Within DFT-PBEsol, NiPt₂Fe (space group Cmmm) (+1% equibiaxial strain in (001)) is found to have a distance from iron to the furthest atom in its first coordination sphere of 2.728 Å and a relative change in the (001) interplanar spacing of -0.754 %.
Within rVV10, FeLuLa₂O₆ (space group P4/mmm) (under an applied pressure of 5 GPa) is found to have an electronic DOS g(E_F) of 0.482 states/eV per atom, a spin polarisation of the electronic states near the Fermi level of -82.06 % and a largest single-site spin moment (m_max) of 2.029 Bohr magnetons.
Experimentally, Co (P63/mmc) has a volume of 11.08 Å³/atom (diffraction). Within DFT-r2SCAN, alpha-Co (space group P6₃/mmc) is found to have an average volume per atom of 10.6 Å3/atom.
In experiments on unstrained Pb4Pt (P4/nbm), the volume is 26.55 Å³/atom (diffraction). Within DFT-PBE, Pb₄Pt (space group P4/nbm) (-0.75% equibiaxial strain in (100)) is found to have an average volume per atom of 28.0 Å3/atom.
Within DFT-PBE, a 2D sheet of AlCl₃ (in-plane strain: +2%, biaxial) is found to have an ionization energy of 8.05 eV.
NbW2Ta (space group P2/m) (-2.4% biaxial strain in the (001) plane) was studied in DFT-PBE (remark: doubtful), where its elastic strain energy equals 18.84 meV per atom.
In the lab, LaSe (Fm-3m) shows a Debye temperature of 231 K (NaCl type, calorimetric, from specific heat at helium temperatures). rock-salt LaSe (space group Fm-3m) was studied in DFT (LDA), where its C44 equals 13.69 GPa, its Poisson's ratio (Voigt–Reuss–Hill average) equals 0.324, its speed of sound (longitudinal, polycrystalline) equals 4.363 km s⁻¹, its transverse sound velocity v_t of the polycrystalline aggregate equals 2.227 km s⁻¹ and its Debye temperature from elastic wave velocities equals 247.8 K.
ScIn2AlO6 (space group R3) was studied in MS2, where its electron band mass equals 0.30 m0.
Within DFT-PBE, Ga₄YN₅ (space group R3̄m) is found to have an average volume per atom of 10.8 Å3/atom.
RuPb₂GeO₆ (space group I4/m) was studied in RPBE, where its net spin moment equals 0.20 μB/atom.
Within DFT-PBEsol, SiGe₂N₄ (space group P2₁/m) (shear strain of +6.75% between the [001] and [010] directions) is found to have an average nearest-neighbor distance of 1.783 Å, a smallest first-neighbour distance of nitrogen of 1.737 Å and a distance from nitrogen to the furthest atom in its first coordination sphere of 1.867 Å.
GaInPAs (space group P3m1) (uniaxially strained by +1.5% along [0001]) was studied in PET-OMAD-S (machine-learned potential), where its elastic strain energy equals 2.179 meV per atom and its uniaxial stress (+ tensile, − compressive) equals 1.905 GPa.